Computed values

Q: What does phonons alone in r2SCAN, at 300 K give for Ca1 Ir1 Si3 in I4mm, no. 107?
A: The electron mean free path λ at 300 K (r2SCAN) is 5.2 nm.

Q: What does DFT-r2SCAN give for Cr3B2 in P4/mbm?
A: The K0 is 245 GPa.

Task: estimate the DFT-HSE06 result for O2 Pr2 Te1 in I4/mmm, no. 139.
Answer: E_form -3.0 eV atom⁻¹

When Ga2 O4 Zn1 (Fd-3m) is measured, the thermal conductivity is 22.9 W/(m K) (single crystal, 295 K, 2-omega method).
Task: estimate the Boltzmann equation in PET-MAD, on a structure that the potential relaxed and DFT didn't result for Ga2 O4 Zn1 in Fd-3m, no. 227 (temperature: 300).
Answer: mean lattice thermal conductivity κL at 300 K (BTE, machine learning potential) 21.15 W/m·K, κph at 300 K along the most thermally conductive direction, from the BTE using a machine learning potential (MLP) 21.15 W/m·K, smallest principal value of the MLIP-based BTE lattice thermal conductivity tensor at 300 K 21.15 W/m·K, ratio of maximum to minimum directional lattice thermal conductivity at 300 K from the Boltzmann transport equation with a machine learning interatomic potential 1.00, Tr(κL)/3 of the isotope-pure crystal at 300 K from the phonon Boltzmann equation with an ML interatomic potential 21.51 W/m·K and mean frequency-normalised phonon linewidth at 300 K from MLIP-based Boltzmann transport 1.60 %

Task: estimate the AMSET without the carriers' screening of phonons (r2SCAN's bands fitted to HSE06's, without spin-orbit coupling) result for ordered ZnSiSb0.5As1.5 in C2, no. 5 (temperature: 600, bands: hse06, carriers: holes, doping: 19).
Answer: fraction of hole scattering due to polar phonons in the pure crystal at 600 K 83 %, polar optical phonon scattering rate of holes in the pure crystal at 600 K 24.5 per ps, AMSET-predicted p-type electrical conductivity at a carrier density of 10¹⁹ cm⁻³ and T = 600 K 141 S/cm and AMSET thermopower at 600 K for 10¹⁹ cm⁻³ hole doping 399 μV K⁻¹

Q: What does DFT-r2SCAN give for a (1-11)-oriented surface of O7 Te3 Tl2 in P-1, no. 2?
A: The surface formation energy is 0.2 J m-2.

In the lab, CaMoO4 (I41/a) shows a band gap of 3.87 eV (powder, optical band gap).
Q: What does DFT-HSE06 give for scheelite-type CaMoO4 in I4_1/a, no. 88?
A: The theoretical smallest direct band-gap energy Eg,dir is 4.87 eV.

Q: What does DFT-r2SCAN give for P1 V1 Zr1 in Pnma, no. 62?
A: The magnetization M is 0.0 μB/atom.

Task: estimate the DFT-r2SCAN result for N1 Ta1 Ti1 in P3m1, no. 156.
Answer: K0 249 GPa

Q: What does DFT-r2SCAN give for a (001)-oriented surface of Ge1 Sc4 Se3 in I4/mmm, no. 139?
A: The surface formation energy is 0.7 J m-2.

Q: What does DFT-r2SCAN give for Se5 Tb2 Zr1 in Pnma, no. 62?
A: The volume is 23 A^3/atom.

Q: What does DFT-r2SCAN give for a (100)-oriented surface of As2 Rb5 Sb2 in C2/m, no. 12?
A: The surface formation energy is 0.2 J m-2.

Q: What does HSE06+D3 give for Cs2AgGaF6 in R-3m?
A: The magnetization M is 0.0 μB/atom.

Experiment gives NaBiO3 (R-3) a volume of 14.30 Å³/atom (diffraction).
Task: estimate the r2SCAN+U result for ilmenite-type NaBiO3.
Answer: volume 14 A^3/atom

Q: What does AMSET without the carriers' screening of phonons (r2SCAN's bands fitted to HSE06's, with spin-orbit coupling) give for Ba5In4Te4S7 in Imm2?
A: The fraction of hole scattering due to polar phonons in the pure crystal at 900 K is 96 %, the AMSET p-type PF_best/PF_worst at 900 K and the optimal doping for the best axis is 18.8, the p-type PF_max (AMSET, best axis, 900 K) is 1.9 μW/(cm K²), the AMSET-predicted p-type electrical conductivity at a carrier density of 10¹⁹ cm⁻³ and T = 900 K is 3 S/cm and the μp from AMSET at 900 K and 10¹⁹ holes/cm³ is 2 cm²/Vs.

Q: What does DFT-r2SCAN give for Ga1 Ge2 Na5 in Ibam, no. 72?
A: The magnetization M is 0.0 μB/atom.

Q: What does r2SCAN+rVV10 give for Li2HgBi in I4/mmm?
A: The volume is 20 A^3/atom.

Q: What does DFT-r2SCAN give for the (110) surface of orthorhombic ZnSnN2 in Pna21?
A: The surface formation energy is 1.6 J m-2.

Q: What does DFT-r2SCAN give for Al1 Ta1 Zn1 in Cmcm, no. 63?
A: The volume is 15 A^3/atom.

Task: estimate the strained cells' levels (r2SCAN, without spin-orbit coupling) result for O4 P1 Sb1 in P2_1/m, no. 11.
Answer: hole deformation potential 2.6 eV

Task: estimate the DFT-r2SCAN result for a (10-1)-oriented surface of La2 S3 in P2_1/m, no. 11.
Answer: surface formation energy 0.7 J m-2

Task: estimate the DFT-r2SCAN result for α-MnS in Fm-3m, no. 225.
Answer: shear modulus of elasticity 48 GPa and E-modulus 120 GPa

Q: What does the bands' velocities (r2SCAN, with PBEsol's spin-orbit correction) give for ordered Hf0.25Zr0.75N in R-3m, no. 166 (spin-orbit: if heavy)?
A: The plasma frequency (r2SCAN, with any SOC correction) is 7.97 eV.

Q: What does HSE06, on the structure from r2SCAN+U give for Nb1 O6 V2 in P1, no. 1?
A: The ε∞ is 5.35.

Task: estimate the r2SCAN with the gap of HSE06, with independent particles result for double perovskite NaLaMgWO6 in C2/m, no. 12.
Answer: largest principal refractive index at 450 nm 2.16

Task: estimate the DFT-PBEsol result for Nb1 Si1 Zr1 in I4/mmm, no. 139.
Answer: shear modulus of elasticity 63 GPa and E-modulus 167 GPa

Q: What does r2SCAN+rVV10 give for a (110)-oriented surface of Bi1 O2 in C2/c, no. 15 (remark: may be polar)?
A: The surface formation energy is 1.3 J m-2.

Task: estimate the r2SCAN+rVV10 result for a (110)-oriented surface of Ag1 Cu1 Se4 Sn1 Zn1 in I-4, no. 82 (remark: may be polar).
Answer: surface formation energy 0.6 J m-2

Q: What does DFT-r2SCAN give for Co3 Fe1 in Fm-3m, no. 225?
A: The fraction of the positive contribution to thermal expansion canceled by modes with negative Grüneisen parameters at 300 K (r2SCAN) is 0.00 % and the direction-averaged CLTE at 300 K (full QHA with r2SCAN) is 9.0 10⁻⁶/K.

Q: What does r2SCAN+rVV10 give for ordered In0.875Al0.125As in F-43m, no. 216?
A: The static dielectric constant ε0 is 15.

Q: What does DFT-r2SCAN give for high-pressure orthorhombic FeP4?
A: The a-axis lattice thermal conductivity at 300 K (r2SCAN, phonon BTE) is 40.28 W/m·K, the lattice thermal cond. κ_latt ∥ b (T = 300 K, r2SCAN, Boltzmann eq.) is 34.89 W/m·K, the κL along c at 300 K (r2SCAN-BTE) is 31.31 W/m·K, the cutoff MFP giving half of the total lattice thermal conductivity at 300 K by the BTE with the r2SCAN meta-GGA is 67.0 nm, the directionally averaged lattice thermal conductivity κl at 300 K for a monoisotopic composition (Peierls–Boltzmann equation, r2SCAN) is 35.77 W/m·K and the four-phonon contribution to the total scattering rate of heat-carrying phonons at 300 K (BTE, r2SCAN) is 3.7 %.

Task: estimate the r2SCAN+rVV10 result for a (102)-oriented surface of Cu1 Ge3 Y2 in Fmmm, no. 69.
Answer: WF 4.1 eV